First-principles data

Calculations on silicon on the phosphorus site (8-fold site) in monoclinic tungsten diphosphide (1 in 24) with DFT-HSE06 yield a DOS near E_F (about ±0.4 eV) of 0.247 states/eV per atom.

Calculations on the monoclinic intermetallic TaW5(100) surface (#12) (4.8 Å film) with HSE12s yield a DOS near E_F (about ±0.2 eV) of 1.075 states/eV per atom.

Calculations on orthorhombic CdSn2S3 (cadmium tin sulfide) (#44) with rVV10 yield an enthalpy of formation of -0.59 eV atom⁻¹.

With DFT-PBEsol, we obtain for the (010) surface plane of monoclinic Ca5MgS6 (calcium magnesium sulfide) (#12) (11.8 Å film) a calculated min. direct gap of 2.286 eV.

With LDA+SOC, we obtain for C38-type manganese aluminum germanide a DOS near E_F (about ±0.4 eV) of 0.597 states/eV per atom and a highest spin moment of any atom of 2.002 μB. In experiments on it, the ordered moment is 1.4 μB (powder, for Mn, neutron diffraction).

Calculations on a neutral hydrogen interstitial defect in monoclinic intermetallic NbW5Mo2 (#12) (24-atom cell) with DFT-r2SCAN yield a DOS near E_F (about ±0.4 eV) of 0.436 states/eV per atom.

Calculations on hexagonal intermetallic YPt2Al (#194) with DFT-r2SCAN yield an enthalpy of formation of -1.28 eV atom⁻¹.

Calculations on monoclinic Cd4 Hg1 S2 Se3 (#8) with DFT-r2SCAN yield an electron effective mass m* of 0.09 m₀.